Calculated properties

Crystal  Space group  Theory  Bulk modulus K [GPa]  expt.
2H-SnS2  -  OFR2, Reuss's bound, as under hydrostatic pressure  16  bulk modulus = 27.9 GPa
rock-salt LaS  -  PBE+D3  87  bulk modulus = 89 GPa
Be2SiO4  R-3  revPBE  167  bulk modulus = 212.8 GPa (phenacite, single crystal, 298 K, adiabatic)
NdScO3  Pnma  PBE0  174  -
portlandite (Ca(OH)2)  -  revPBE+D3, Reuss's bound, as under hydrostatic pressure  38  bulk modulus = 37.8 GPa (powder, static compression)
Sr  Fm-3m  optB88-vdW  13  bulk modulus = 11.6 GPa (298 K, isothermal)
rutile ZnF2  P42/mnm  PBEsol, Reuss's bound at 300 K, on the crystal relaxed again in that  102  bulk modulus = 105.2 GPa (adiabatic)
orthorhombic OsB2  Pmmn  revPBE  304  bulk modulus = 365 GPa
antifluorite Na2S  Fm-3m  LDA  34  bulk modulus = 49.4 GPa (antifluorite, isothermal, literature value used as model input)
Ta4AlC3  P63/mmc  MS2  251  bulk modulus = 261 GPa (high-pressure X-ray diffraction)
orthorhombic Cr3C2  -  revPBE+D3  346  bulk modulus = 292 GPa (powder, synchrotron XRD in a diamond anvil cell to 44.5 GPa)
NaSi3BO8  P-1  r2SCAN0, Reuss's bound, as under hydrostatic pressure  72  bulk modulus = 68.7 GPa (triclinic feldspar, B ordered in T1o, high-pressure powder X-ray diffraction)